According to DFT (r2SCAN), a (100) slab of Sr3CdO4 in Pm-3m, #221 has a γ_surf of 0.6 J m-2.
According to r2SCANh, La3SbO3 in C2/m, #12 has a calculated smallest direct gap of 1.57 eV, a calculated E_g^SOC of 1.41 eV, a crystallographic density D_x of 6.28 g/cm3 and an energy relative to competing phases of -12 meV/atom.
At the hybrid DFT (HSE06) level, Sr2Ca(PO4)2 in R-3m shows a volume of 12 A^3/atom.
At the DFT (r2SCAN) level, a (211) slab of Al11Se16 in P-4m2, #115 shows a γ_surf of 0.3 J m-2.
According to hybrid DFT (HSE06), bixbyite diindium trioxide has a calculated smallest direct gap of 2.63 eV, a calculated E_g^SOC of 2.62 eV, a crystallographic density D_x of 7.07 g/cm3 and an energy relative to competing phases of -533 meV/atom. In the lab, In2O3 (Ia-3) shows a band gap of 2.93 eV (bixbyite), a band gap of 2.9 eV (bixbyite) and a density of 7.18 g/cm³ (cubic, 298 K).
According to r2SCAN's bands fitted to HSE06's (with spin-orbit coupling), sodium zinc orthosilicate in Pc, #7 (temperature: 600, bands: hse06, carriers: electrons, doping: 19) has a HSE06+SOC band gap of the bands used of 5.11 eV.
At the r2SCAN+rVV10 level, Hf2(PO4)2(SO4) in Pc shows an E_f of -2.8 eV/atom.
According to DFT (r2SCAN), Mn6AlSi in C2/m, #12 has an E_f of -0.2 eV/atom.
At the DFT (r2SCAN) level, Fe2Co3Ga in P-3m1, #164 shows a maximum local magnetic moment of 3.00 μ_B, a magnetisation μ_0M of 1.71 T, a magnitude of the spin polarization at the Fermi level of 65 % and an energetic preference for ferromagnetism over the lowest-lying alternative ordering of 115 meV per magnetic atom.
According to r2SCAN+rVV10, Y4Bi3 in I-43d, #220 has a crystallographic density D_x of 7.95 g/cm3, an energy relative to competing phases of 37 meV/atom, a cohesive energy E_c of 4.53 eV/atom and a Fermi-level density of states of 0.30 per eV per atom.
At the DFT (r2SCAN) level, Ba3Rh(CN)3 in P63/m shows a κ_ph,a (300 K, r2SCAN BTE) of 1.48 W/m-K, a lattice thermal cond. κ_latt ∥ b (T = 300 K, r2SCAN, Boltzmann eq.) of 1.48 W/m-K, a κ_L along c at 300 K (r2SCAN-BTE) of 2.59 W/m-K, a phonon MFP at 50% of cumulative κ_L at 300 K from the Boltzmann transport equation with r2SCAN of 33.1 nm, a r2SCAN-BTE orientationally averaged lattice thermal conductivity at 300 K in the isotopically pure limit of 1.85 W/m-K and a relative weight of four-phonon processes in the scattering of heat-conducting phonons at 300 K (r2SCAN Boltzmann transport) of 30.9 %.
At the QSGW with the vertex level, BaBi2O6 in P-31m, #162 shows a vertex-corrected QSGW band gap of 3.73 eV and a smallest direct gap in vertex-corrected quasiparticle self-consistent GW of 3.78 eV. As measured, it has a band gap of 2.6 eV (powder, 295 K, diffuse reflectance) and an optical gap of 2.6 eV (diffuse reflectance).
At the strained cells' stresses (r2SCAN+rVV10) level, Cd2Sn2AsP3 in C2 shows a longitudinal elastic modulus (AMSET input) of 104 GPa.
According to DFT (r2SCAN), YMn4Ga4Al4 in I4/mmm, #139 has a photon-energy span of the hyperbolic band of 0.00 eV, a chroma C* of 2, a CIE L* of 74, a CIELAB a* of 1, a b* (yellowness/blueness) of -1 and a minimum principal-axis plasma energy ħω_p,min of 3.66 eV.
At the r2SCANh level, calcium indium oxide in Pnma, #62 shows a volume of 12 A^3/atom.
At the r2SCAN+rVV10 level, a (131) slab of Y3AlSe6 in Cmc21, #36 shows a γ_surf of 0.7 J m-2.
According to ensemble Monte Carlo (on r2SCAN's valleys corrected by HSE06, with an input set by hand), iridarsenite (iridium diarsenide) (bands: hse06, direction: fastest, kelvin: 300, field: 100, length: 50, mass: 0.5) (remark: with an input chosen by hand, still rising where the simulation ends) has a peak drift velocity v_p of electrons of 0.47 10⁷ cm/s.
According to r2SCAN+U, bismuth nickel manganese oxide in C2/c, #15 has a lowest optical phonon frequency at Γ of 62 cm^-1.
According to HSE06+D3, La3Sc5O12 in Ia-3d, #230 has a calculated smallest direct gap of 5.22 eV, a calculated E_g^SOC of 5.21 eV, a crystallographic density D_x of 5.01 g/cm3 and an energy relative to competing phases of 101 meV/atom.
At the DFT (r2SCAN) level, Ta2BN in Cmcm shows a crystallographic density D_x of 14.73 g/cm3, an energy relative to competing phases of 101 meV/atom, a cohesive energy E_c of 7.74 eV/atom and a Fermi-level density of states of 0.23 per eV per atom.
At the r2SCAN+rVV10, with independent particles level, RhTh3Te2 in C2/m, #12 shows a k_film(365 nm) of 1.78 and an index of refraction of the film at 365 nm of 3.33.
At the DFT (r2SCAN) level, Zr3MoN6 in Cmc21, #36 shows a volume of 12 A^3/atom.
At the DFT (r2SCAN) level, a (11-1) slab of caesium ozonide in P21/c, #14 shows a γ_surf of 0.1 J m-2.
At the DFT (r2SCAN) level, Li3LuCl6 in C2, #5 shows a volume of 22 A^3/atom.
At the a Pourbaix diagram (r2SCAN, with tabulated energies of ions and oxides) level, double perovskite barium indium tantalate (pH: 7) shows a Gibbs free energy relative to the stable Pourbaix phases at 1.23 V and pH 7 of 0.18 eV/atom, a proportion of atoms other than O and H forming aqueous or gaseous species at 1.23 V and pH 7 of 50 % and a Pilling–Bedworth ratio for the O-containing solids formed at pH 7 and 1.23 V of 0.5.
According to r2SCAN, with independent particles, Sc3ZrN4 in Cmmm, #65 has a k_film(248 nm) of 1.10 and an index of refraction of the film at 248 nm of 2.59.
At the r2SCAN+rVV10 level, Rb3Au3P2 in R-3m, #166 shows a G of 10 GPa and an elastic modulus (E) of 26 GPa.
According to r2SCAN+rVV10, Ga4SiSb2Se in I-42m, #121 has a crystallographic density D_x of 5.09 g/cm3, an energy relative to competing phases of 52 meV/atom and a cohesive energy E_c of 3.37 eV/atom.
According to G0W0 from r2SCAN, W2Si in I4/mcm, #140 has a G0W0 electron lifetime at 2 eV of 6.2 fs, a G₀W₀ IMFP for 2 eV electrons of 2.4 nm, a G₀W₀ IMFP for 5 eV electrons of 0.9 nm, a τ_h at 2 eV (G₀W₀) of 6.6 fs and an inelastic mean free path (IMFP) of 2 eV holes from G₀W₀ of 2.9 nm.
At the Meep, on r2SCAN with the gap of HSE06 level, Bi6IrO12 in R-3, #148 shows a wire-grid polarizer extinction ratio at 193 nm of 33.1 dB and a wire grid polarizer transmission (193 nm) of 26 %.
At the r2SCAN+rVV10 level, a (100) slab of SrSnGeO5 in C2/c, #15 shows an IP of 6.6 eV.
According to phonons alone in r2SCAN, at 300 K, Cu5ZnP in P4/mmm, #123 has an electron mean free path λ at 300 K (r2SCAN) of 9.9 nm.